ZrNbSn2Sb2 (P4mm) by GGA-PBEsol => lowest Γ-point phonon frequency excluding acoustic modes (imaginary reported as negative) 84.98 cm⁻¹
TiSi3C4 (P3m1), ε = +2.4% along [1-100], all other strain components zero by PET-OMat-S (machine-learned potential) => strain energy E_s 7.850 meV atom⁻¹, applied uniaxial stress (σ > 0 for tension) 9.124 GPa
PdAu4La (F-43m) by PET-MAD-S 1.6 (machine-learned potential) => average volume per atom 20.0 Å3/atom
BaLa3Al8 (P3m1) by HSEsol => calculated electronic band gap 0.00 eV
In5GaN2P2As2 (P1) by r2SCAN meta-GGA => E_form -0.18 eV/atom
InCu2Ca (Fm-3m) by HSE06 hybrid DFT (remark: doubtful: it includes the strain energy of another functional's geometry) => E_form -0.16 eV/atom
Ga2SrSi2 (P-3m1) by HSE06 hybrid DFT => lowest Γ-point phonon frequency excluding acoustic modes (imaginary reported as negative) 25.28 cm⁻¹
HfBaN2 (I-42d), same cell size and shape as BaTiN2 by SOGGA => calculated electronic band gap 2.13 eV [observed: unstrained HfBaN2 (P4/nmm): band gap 2.17 eV (polycrystal, optical absorption edge)]